Calculated properties

| Crystal | Symmetry | System | Theory | Remark | Result | lab value |
|---|---|---|---|---|---|---|
| ordered Al$_{1.5}$Ga$_{0.5}$SSe$_2$ | Cm | - | MACE-MPA-0 (machine-learned potential) | - | volume 28.1 Å³ per atom | - |
| FrNaCuPo2 | I-4m2 | - | PET-MAD-S 1.6 (machine-learned potential) | doubtful: it relaxed to a cell whose proportions differ from the given one's by over 8% | bulk modulus 23 GPa | - |
| C1 Nb1 W1 | P4/nmm | - | PBEsol | - | bulk modulus 295 GPa | - |
| Co2 Ni2 Sn1 Y1 | Cmmm | - | PET-OMat-S (machine-learned potential) | - | volume 15.2 Å³ per atom | - |
| Ge3 Rh1 Sr1 | I4mm | under 10 GPa | r²SCAN | - | lowest optical phonon at the zone centre (negative if imaginary) 113.2 cm⁻¹ | - |
| Li2 S3 Sn1 | Imm2 | - | LDA | - | energy of formation -1.02 eV per atom | - |
| ordered Cs$_{0.5}$K$_{0.5}$F | R-3m | - | r²SCAN | - | energy of formation -2.89 eV per atom | - |
| LiCdSb | P63mc | - | r²SCANh | - | computed band gap 0.92 eV | - |
| Cr1 Fe1 V4 | P4/mmm | +2% isotropic strain within the (001) plane | LDA | - | volume 12.0 Å³ per atom | - |
| C2 Ta3 | R-3m | - | TM | - | energy of formation -0.71 eV per atom | - |
| O1 V2 | P-3m1 | - | PBEsol | - | lowest optical phonon at the zone centre (negative if imaginary) 100.5 cm⁻¹ | - |
| O5 Sc2 Si1 | I4$_1$/amd | - | HSE06 | - | computed smallest direct gap 4.620 eV | - |
| Al5P2As3 | I-4m2 | +2% biaxial strain in the (110) plane | r²SCAN+D3(BJ)-ATM | - | computed smallest direct gap 1.865 eV | - |
| Cd3 In1 | Pm-3m | - | r²SCAN | - | computed band gap 0.00 eV | - |
| SrRhGa | P4/nmm | - | HISS | - | volume 24.3 Å³ per atom | - |
| Mg1 Mo1 O4 | I4$_1$/a | - | HSE06 | - | computed smallest direct gap 3.959 eV | Mg1 Mo1 O4 (C2/m): optical gap 4.97 eV (the energy at which the edge's Urbach tails converge, from 100 to 500 K, by optical absorption, on a single crystal) |